Simulation summary

Calculations on substitutional Ta on the Al site in chalcopyrite CuAlTe$_2$ (1/8 substitution) with GGA-PBEsol yield a net spin moment of the cell of 2 μB and a largest spin moment on one atom of 1.155 μB.
With r²SCAN, we obtain for the (110) surface of Hf2TaRu in P4/mmm (11.3 Å film) a density of states within about 0.2 eV of the Fermi level of 0.855 states/eV per atom.
With HSE, we obtain for AuPO$_4$ in I$\bar{4}$ a computed band gap of 3.3 eV.
With HSE, we obtain for the (001) surface of ZrGe$_3$ in Cmcm (slab thickness = 5.7 Å) a computed band gap of 0.0 eV.
Calculations on Sc$_3$SiTe$_2$ in C2/m with HSE yield a density of states within about 0.4 eV of the Fermi level of 0.340 states/eV per atom.
Calculations on the (101) surface of RhCu$_4$Zn$_5$ in P4/mmm (slab thickness = 8.7 Å) with vdW-DF-cx (remark: doubtful: it includes the strain energy of another functional's geometry) yield a surface energy of 2.2 J/m².
Calculations on a neutral Ga interstitial in In$_2$GaAl$_3$Sb$_6$ in P3m1 (calculated in a cell of 36 atoms) with GGA-PBEsol yield a computed gap between filled and empty levels of 0.000 eV.
Calculations on substitutional Mo on the vanadium site in hexagonal VB$_2$ (1/8 substitution) with MACE-MPA-0 (machine-learned potential) yield a substitution energy of 1.3 eV.
With vdW-DF2, we obtain for a neutral N-on-C antisite defect (next to 6 Ti) in HfTi$_2$C$_2$N in P3m1 (54-atom supercell, referenced to the pure elements) (remark: doubtful: it includes the strain energy of another functional's geometry) a formation energy of -1.6 eV.
Calculations on substitutional Pb on the K site in K$_2$AuMnBr$_6$ in P$\bar{1}$ (1/6 substitution) with GGA-PBEsol (remark: doubtful: the result may have an error that comes from the set-up or the analysis) yield a mean distance from the doped site to its 9 nearest neighbours of 3.322 Å.
Calculations on a neutral vacancy on the Zn sublattice in MgCdZnO$_3$ in P6$_3$mc (calculated in a cell of 48 atoms) with HSE (remark: doubtful) yield a computed widest gap near the Fermi level of 1.111 eV.
With LDA, we obtain for the (10$\bar{1}$0) surface of Sc$_4$PdNi$_3$ in R$\bar{3}$m (slab thickness = 6.5 Å) (remark: doubtful: it includes the strain energy of another functional's geometry) a surface energy of 1.9 J/m².
With MACE-MPA-0 (machine-learned potential), we obtain for the (100) surface of Sr$_2$ScO$_3$Cl in P4/nmm (slab thickness = 8.1 Å) a surface energy of 0.6 J/m².
With HSE, we obtain for the (100) surface of FrCuO$_2$ in Cmcm (slab thickness = 13.7 Å) a surface energy of 0.2 J/m².
Calculations on Cl substituting for S (site 4 of 4) in RbIn5S8 in C2/m (1 in 16) with HSE yield a computed widest gap near the Fermi level of 2.166 eV and a computed gap between filled and empty levels of 0.000 eV.
With GGA-PBEsol, we obtain for the (100) surface of TiPd$_2$Sn in I4/mmm (slab thickness = 6.4 Å) a density of states within about 0.2 eV of the Fermi level of 1.088 states/eV per atom.
Calculations on the (11$\bar{2}$0) surface of Ta$_4$ZnGaC$_2$ in P$\bar{6}$m2 (slab thickness = 7.7 Å) with r2SCAN+SOC (remark: doubtful: it includes the strain energy of another functional's geometry) yield a surface energy of 2.7 J/m².
Calculations on substitutional Bi on the Te site in CsAgCdTe$_2$ in I$\bar{4}$m2 (with 10% bismuth) with r²SCAN yield a net spin moment of the cell of 0.998 μB and a largest spin moment on one atom of 0.254 μB.
Calculations on the (11-20) surface of CsMnBiCl6 in P312 (6.8 Å film) with AM05 yield a net magnetic moment of 0.6 μB per atom.
Calculations on Ti$_2$AlN in P6$_3$/mmc with LDA (VWN) yield a density of states within about 0.4 eV of the Fermi level of 0.450 states/eV per atom.
Calculations on In$_4$GaAs$_5$ in R3m with r²SCAN yield a lattice constant a of 4.261 Å, a lattice constant c of 52.23 Å, a density of 5.482 g/cm³, a mean distance to the nearest neighbour of 2.585 Å and a shortest distance between two atoms of 2.456 Å.
Calculations on Sc$_2$Ni$_2$Si in Immm with GGA-PBEsol yield an elastic Debye temperature of 414.9 K.
Calculations on Si$_5$Ge$_4$Sn in Cm with GW (G0W0 from r2SCAN) yield a computed widest gap near the Fermi level of 0.732 eV and a computed gap between filled and empty levels of 0.732 eV.
Calculations on a (001) surface slab of Ca$_3$Mg$_2$In$_2$ (ca. 10 Å thick, in the ordered crystal's own setting) with vdW-DF2 yield a density of states within about 0.2 eV of the Fermi level of 0.707 states/eV per atom.
With r²SCAN, we obtain for substitutional Ag on the Au site in Au$_2$ZnGa$_2$ in P6$_3$/mmc (1/12 substitution) a lattice constant a of 4.039 Å, a lattice constant c of 13.18 Å, a mean distance from the doped site to its 8 nearest neighbours of 2.684 Å and a change in volume per atom of 0.122 %.
With PET-OMat-S (machine-learned potential), we obtain for substitutional Mg on the In site (next to 2 As and 2 P) in In$_5$GaP$_4$As$_2$ in P$\bar{4}$m2 (1/10 substitution) a substitution energy of -0.1 eV.
With HSE06+D3, we obtain for SrO$_4$Cl$_2$ in Ccce a volume of 16 Å³ per atom. Experimentally, it has a volume of 16.28 Å³/atom (293 K, diffraction).
With HSE, we obtain for substitutional Br on the S site in Mg$_4$STe$_3$ in Pmn2$_1$ (1/4 substitution) (remark: doubtful: it includes the strain energy of another functional's geometry) a substitution energy of 2.4 eV.
Calculations on substitutional P on the O site (2-fold site) in GdSeO$_3$Cl in Pnma (1/12 substitution) with HSE yield a computed widest gap near the Fermi level of 1.745 eV, a computed gap between filled and empty levels of 1.628 eV, a net spin moment of the cell of 29 μB and a largest spin moment on one atom of 6.946 μB.
With HSE, we obtain for Mg$_2$Zn$_6$SeS$_3$Te$_4$ in Fmm2 a computed band gap of 2.1 eV.
With r²SCAN, we obtain for the (11$\bar{2}$0) surface of Sc$_4$PtNi$_2$Au in R$\bar{3}$m (slab thickness = 6.8 Å) a density of states within about 0.2 eV of the Fermi level of 0.611 states/eV per atom.
With mBEEF, we obtain for Ti3RhPt2 in P4/mmm (remark: doubtful: it includes the strain energy of another functional's geometry) a formation energy of -1.0 eV per atom.